Calculations on ordered SrAgSi<sub>0.5</sub>Ge<sub>0.5</sub> (P4mm) with HSE06 yield a calculated band gap of 0.0 eV.
Calculations on dinickel boride (I4/mcm) (uniaxially strained by +1.2% along [001]) with HSE06 yield a calculated band gap of 0.0 eV. When unstrained Ni2B (I4/mcm) is measured, the band gap is 0 eV (metallic, no gap).
With HSE06, we obtain for Ni4AuSn3 (P4/mmm) a calculated band gap of 0.0 eV.
With mBEEF, we obtain for TaTiCN (Pmn21) a calculated band gap of 0.0 eV.
Calculations on 3R-moly disulfide (under an applied pressure of 4 GPa) with DD-RSH-CAM yield a calculated band gap of 1.1 eV.
Calculations on CsMgBeI5 (P1) with MS2 yield a calculated band gap of 4.5 eV.
Calculations on monoclinic copper germanium sulphide (-1.5% isotropic strain within the (001) plane) with HSE06 yield a calculated band gap of 1.4 eV. In experiments on unstrained Cu2GeS3 (Cc), the band gap is 1.59 eV (exciton photoluminescence).
Calculations on BaAg2GeSSe3 (P1) with CAM-B3LYP yield a calculated band gap of 3.8 eV.